* trigonal MgHg₂SeTe₂ [P3m1, #156], at the lattice parameters of MgCd₂SeTe₂: r2SCAN shear modulus (Hill average) 13.07 GPa, Young's modulus (Hill average) 35.69 GPa, elastic constant C11 65.56 GPa, elastic constant C12 36.12 GPa, elastic constant C13 30.71 GPa, elastic constant C33 70.32 GPa
* trigonal TaMoSSe₃ [P3m1, #156]: PBE+D3(BJ) density 7.593 g/cm³, mean distance to the nearest neighbour 2.517 Å, lattice constant a 3.322 Å, lattice constant c 12.49 Å, mean distance from the Mo site to its 6 nearest neighbours 2.534 Å
* tetragonal HfGeO₄ [I4̄m2, #119]: PBE energy of formation -2.51 eV/atom
* tetragonal Pb₄SnSe₅ [I4/mmm, #139], under +2.25% shear between [100] and [001]: PBEsol energy relative to the unstrained cell 0.743 meV/atom, shear stress 0.380 GPa
* NaLi2O3 [Amm2]: MACE-MPA-0 (machine-learned potential) (remark: without LO-TO splitting) top optical phonon 821 cm-1
* tetragonal NbZr₃O₈ [P4̄m2, #115], biaxially strained by -2% in the (001) plane: PBEsol lattice constant a 3.501 Å, lattice constant c 10.34 Å, density 6.476 g/cm³, mean distance to the nearest neighbour 2.047 Å, shortest distance from O to its first shell of neighbours 2.023 Å, longest distance from O to its first shell of neighbours 2.620 Å
* β-quartz GeO₂: PBEsol calculated band gap 3.21 eV; vs experiment: GeO2 (rutile, P42/mnm): band gap 4.6 eV
* orthorhombic ScPb₂NbO₆ [Amm2, #38], biaxially strained by -1% in the (100) plane: HSEsol calculated band gap 3.82 eV; vs experiment: unstrained ScPb2NbO6 (alloy, Pm-3m): band gap 3.2 eV (optical absorption edge)